{"compound": "GaS₃Sb₃Se₃", "space_group": "R3, No. 146", "method": "LDA", "volume [A^3/atom]": 25}
{"compound": "Al₂NiS₄", "space_group": "C2/m, No. 12", "method": "r²SCAN+rVV10", "volume [A^3/atom]": 19}
{"compound": "AlC₂Hf₄Te", "space_group": "P6̄m2, No. 187", "method": "LAK", "volume [A^3/atom]": 17}
{"compound": "Be₂Cd₄STe₅", "space_group": "P3m1, No. 156", "method": "r²SCAN-L", "volume [A^3/atom]": 30}
{"compound": "InLa₂Sn", "space_group": "P4/mmm, No. 123", "method": "PBEsol", "volume [A^3/atom]": 29}
{"compound": "BaPtCu", "space_group": "P-6m2", "method": "LDA", "volume [A^3/atom]": 23}
{"compound": "LaNi2As2", "space_group": "I4/mmm", "system": "-1.5% biaxial strain in the (001) plane", "method": "PET-MAD-S 1.6 (machine-learned potential)", "volume [A^3/atom]": 17}
{"compound": "AuO₂Rh", "space_group": "P6₃/mmc, No. 194", "method": "N12", "volume [A^3/atom]": 13}
{"compound": "Ga₂In₃N₈Sc₃", "space_group": "P2/m, No. 10", "system": "-2.4% biaxial strain parallel to (010)", "method": "r²SCAN+D3(BJ)+SOC", "volume [A^3/atom]": 11}
{"compound": "Cl₆CsInK₂", "space_group": "R3, No. 146", "system": "-1% biaxial strain parallel to (0001)", "method": "r²SCAN", "volume [A^3/atom]": 34}
{"compound": "AlGa₂N₃", "space_group": "P3m1, No. 156", "system": "uniaxial [0001] strain of +1%", "method": "PET-MAD-S 1.6+D3(BJ) (machine-learned potential)", "volume [A^3/atom]": 11}
{"compound": "Ba₂S₃Sr", "space_group": "Immm, No. 71", "method": "r²SCAN+rVV10", "volume [A^3/atom]": 31}
{"compound": "cubic Pt₃Zr", "method": "rSCAN", "volume [A^3/atom]": 16, "lab value": "volume 15.88 Å³/atom (diffraction)"}
{"compound": "Al₂Mo₅Ru", "space_group": "P4̄m2, No. 115", "method": "PBEsol", "volume [A^3/atom]": 15}
{"compound": "TlLaSTe", "space_group": "R3m", "method": "WC", "volume [A^3/atom]": 32}
{"compound": "Br₆Cs₂KMo", "space_group": "Fm3̄m, No. 225", "method": "r²SCAN+D3(BJ)-ATM", "volume [A^3/atom]": 36}
{"compound": "SiTiZn₂", "space_group": "C2/m, No. 12", "method": "HSE06", "volume [A^3/atom]": 14}
{"compound": "Bi₂CsF₇", "space_group": "Cmmm, No. 65", "method": "r²SCAN", "volume [A^3/atom]": 20}
{"compound": "Ba₃OS₂", "space_group": "P3̄m1, No. 164", "system": "uniaxial [11̄00] strain of +1.6%", "method": "HSE06", "volume [A^3/atom]": 29}
{"compound": "hexagonal-diamond germanium", "method": "r²SCAN", "volume [A^3/atom]": 23, "lab value": "Ge (Fd-3m): volume 22.64 Å³/atom (298 K, diffraction)"}
{"compound": "BRu₃Zr", "space_group": "Pm3̄m, No. 221", "method": "PBEsol", "volume [A^3/atom]": 14}
{"compound": "Ca₂O₈Pb₃", "space_group": "C2/m, No. 12", "system": "at 15 GPa", "method": "PBEsol", "volume [A^3/atom]": 13}
{"compound": "Hg3ZnS2Te2", "space_group": "Pmm2", "system": "+2.4% biaxial strain in the (001) plane", "method": "PBEsol", "volume [A^3/atom]": 28}
{"compound": "Mg₄SSe₂Te", "space_group": "Amm2, No. 38", "method": "PBEsol", "volume [A^3/atom]": 27}